First-principles data

Calculations on LiYBr4 (lithium yttrium bromide) (No. 10) with TASK yield a calculated band-gap energy of 4.58 eV.
With CAM-B3LYP, we obtain for ZnCdSe4 (P21/c) (+2.25% shear strain between [001] and [010]) a calculated band-gap energy of 4.35 eV.
With HISS, we obtain for intermetallic Nb4W2CoCu (No. 166) a calculated band-gap energy of 0.00 eV.
With HSE06+D3(BJ), we obtain for Zr3Se2Te4 (P-3m1) (-2.25% biaxial strain in the (0001) plane) a calculated band-gap energy of 0.00 eV.
Calculations on intermetallic CoPtNi2 (No. 119) with HSE12 yield a calculated band-gap energy of 0.00 eV.
Calculations on Pt3Pd2In (Fddd) (at 7.5 GPa) with r2SCAN yield a calculated band-gap energy of 0.00 eV.
With r²SCAN0, we obtain for Ba5Sb2OSe (No. 123) a calculated band-gap energy of 1.95 eV.
Calculations on C8H6S2 (No. 14) (uniaxially strained by +1.5% along [001], zero transverse strain) with HSE06+D3 yield a calculated band-gap energy of 3.50 eV.
With r²SCAN0, we obtain for Mg2Hg3ZnS6 (magnesium mercury zinc sulfide) (No. 156) (under 1 GPa pressure) a calculated band-gap energy of 2.40 eV.
Calculations on Pb7Se6Te (C2/m) with HSE06 yield a calculated band-gap energy of 0.85 eV.
With HSE06, we obtain for FeSr2AsO6 (No. 87) (AFM stacking of FM (101) layers) a calculated band-gap energy of 3.29 eV.
Calculations on Li3VO4 (P2/c) with sX-LDA yield a calculated band-gap energy of 3.74 eV. Measurements on Li3VO4 (Pmn21) find an optical gap of 3.87 eV (single crystal, UV-visible transmission edge).
With LDA, we obtain for intermetallic AlPd3 (No. 221) a calculated band-gap energy of 0.00 eV.
With HSE06, we obtain for Au6In2Ge (gold indium germanide) (No. 12) a calculated band-gap energy of 0.00 eV.
Calculations on C28H18N2O2 (No. 14) (under 3 GPa pressure) with non-SCC DFTB+LJ (tight binding) yield a calculated band-gap energy of 0.96 eV. When C28H18N2O2 (P21/c) is measured, the optical gap is 1.7 eV (film, UV-vis absorption edge).
With mBJ, we obtain for Tl2Ti2O7 (thallium titanium oxide) (No. 12) (with the lattice vectors of In2Ti2O7) a calculated band-gap energy of 3.40 eV.
Calculations on TaAsTe (No. 129) (with the lattice vectors of TaAsSe) with HSE06 yield a calculated band-gap energy of 0.00 eV.
Calculations on BaMgZn5P2 (barium magnesium zinc phosphide) (No. 123) with HSE06 yield a calculated band-gap energy of 0.00 eV.
Calculations on K2NiF4-type barium orthostannate (-1% axial strain in the [110] direction) with HSE06 yield a calculated band-gap energy of 4.47 eV.
With HSE06, we obtain for Sn2BiAsSe5 (Cmc21) a calculated band-gap energy of 0.00 eV.
With r2SCAN, we obtain for Y6PbGe3Si4 (P1) a calculated band-gap energy of 0.00 eV.
Calculations on Cd5Hg2Te7 (cadmium mercury telluride) (No. 160) with HSE06 yield a calculated band-gap energy of 0.84 eV.
Calculations on Pb2TiO4 (lead titanium oxide) (No. 139) (under 12 GPa pressure) with HSE06 yield a calculated band-gap energy of 2.23 eV.
Calculations on PbGeAl2F10 (C2) (on the lattice of PbGeGa2F10) with MGGAC yield a calculated band-gap energy of 5.61 eV.